According to PBE0@PBE, cubic SrZrO3 (Pm-3m) (at 6 GPa) has a computed energy gap of 6.01 eV.

According to MACE-MPA-0 (machine-learned potential), Cu2CoSnSe4 (Fmm2) ([001] axis strained uniaxially by -3%) has a strain energy of 1.726 meV atom⁻¹ and an axial stress under uniaxial loading (tensile positive) of -0.743 GPa.

At the PET-OMAD-S (machine-learned potential) level, TaNb (P4/nmm) ((001) in-plane biaxial strain of -3%) shows a volume per atom of 17.2 Å³ per atom.

According to PBEsol, Na2GaAlO4 (C2/m) has a formation enthalpy of -2.27 eV/atom.

At the r²SCAN level, RuCu3 (Fm-3m) shows a computed energy gap of 0.00 eV.

According to r²SCAN, TiGeO4 (P-421m) (lattice parameters set to SnGeO4 values) has a computed Eg^dir of 1.762 eV.

At the SCAN level, anatase (TiO2) shows a volume per atom of 11.4 Å³ per atom. When it is measured, the volume is 11.36 Å³/atom (diffraction).

According to PBE, Pt2HgTe3 (P-3m1) has a N(E) within ~0.4 eV of EF of 0.246 states/eV per atom.

At the LAK level, Pb2SnTiO6 (R3m) shows a hole conductivity effective mass (directional harmonic mean) of 0.836 m₀ and a ΔE (vs. P4/mmm phase) of -18.86 meV atom⁻¹.

At the PBE+D3(BJ) level, In3GaSe3S (P3m1) ((0001) in-plane biaxial strain of -0.8%) shows a cell length a of 3.888 Å, a c-axis length of 16.37 Å, a mass density of 5.295 g/cc, an average nearest-neighbor distance of 2.574 Å, a shortest bond length from S to its first coordination sphere of 2.536 Å and a first-shell S bond distance (max.) of 2.536 Å.

At the PBEsol level, ZnC2Se2 (Pc) (at 4 GPa) shows a cell length a of 4.993 Å, a b-axis lattice constant of 4.372 Å, a c-axis length of 6.749 Å, a mass density of 5.775 g/cc, an average nearest-neighbor distance of 1.804 Å and a shortest bond length from Se to its first coordination sphere of 1.907 Å.

At the r²SCAN level, TiTaSi2 (Immm) (remark: doubtful: it includes the strain energy of another functional's geometry) shows a formation enthalpy of -0.39 eV/atom.